Simulation summary

Q: What does r²SCAN give for a (101)-oriented orthorhombic Li$_{2}$Rh$_{3}$Si$_{5}$ surface in Ibam?
A: The work function Φ is 4.26 eV.

Task: estimate the r²SCAN result for the (120) surface of CuNi3O6 in Cmmm (remark: perhaps lowered by a distortion).
Answer: surface formation energy 1.54 J/m²

Experimentally, YTaO4 (P2/c) has a volume of 12.21 Å³/atom (diffraction).
Q: What does r2SCANh give for M'-yttrium tantalate in P2/c?
A: The volume is 12.2 Å³ per atom.

Task: estimate the HSE result for Mg6Ge2C3 in Immm.
Answer: formation energy -0.04 eV/atom